Computed values

According to HSE06 hybrid DFT, ZrHf2S2Se4 (Cm, #8) has a computed band gap of 1.32 eV.

At the HSE06 hybrid DFT level, a two-dimensional crystal of ordered GaSe0.5S0.5 shows a computed band gap of 2.95 eV.

According to r2SCAN meta-GGA, the (001) AgTi2 surface (I4/mmm, #139) (11.8 Å film) has a computed band gap of 0.00 eV.

At the DFT (PBEsol) level, Sn2NaAs2 (R-3m, #166) shows a computed band gap of 0.00 eV. In the lab, it shows a band gap of 0 eV (a metal, no gap).

At the r2SCAN meta-GGA level, the (001) surface of Ir2Al9 (P21/c) (13.1 Å film) shows a computed band gap of 0.00 eV.

According to DFT (PBE), a (100) film of TaGa3 (about 10 Å thick) has a computed band gap of 0.00 eV.

At the DFT (PBE) level, the (101) ThCr2Si2-type Co2BaAs2 surface (I4/mmm, #139) (7.6 Å film) shows a computed band gap of 0.00 eV. As measured, bulk Co2BaAs2 (I4/mmm) has a band gap of 0 eV (metallic, no gap).

According to HSE06 hybrid DFT, the (110) chalcopyrite cadmium germanium diarsenide surface (4.3 Å film) has a computed band gap of 1.56 eV. Experiment gives bulk CdGeAs2 (chalcopyrite, I-42d) a band gap of 0.54 eV.